Computed values

Crystal  Space group  System  Method  Volume per atom [Å^3/atom]  expt.
cubic PbCsBr3  #221  -1.6% uniaxial strain along [111]  DFT (PBEsol)  41  unstrained PbCsBr3 (Pm-3m): volume = 40.45 Å³/atom (diffraction)
monoclinic NbTe2  -  -0.8% biaxial strain in the (001) plane  r²SCAN+D3(BJ)  26  unstrained NbTe2 (C2/m): volume = 26.20 Å³/atom (diffraction)
Co3Li2Na4O6  #15  -  PBE+U  13  -
LiKHI  #99  +1.5% biaxial strain in the (100) plane  PET-MAD-S 1.6 (machine-learned potential)  28  -
GaRbO2  #227  at 5 GPa  DFT (PBEsol)  17  -
CdF2  #136  -  DFT (r2SCAN)  15  CdF2 (Fm-3m): volume = 13.03 Å³/atom (diffraction)
PdCoFe2  #123  -  DFT (LDA)  12  -
ZrHfO4  #11  +0.8% biaxial strain in the (001) plane  DFT (PBEsol)  11  -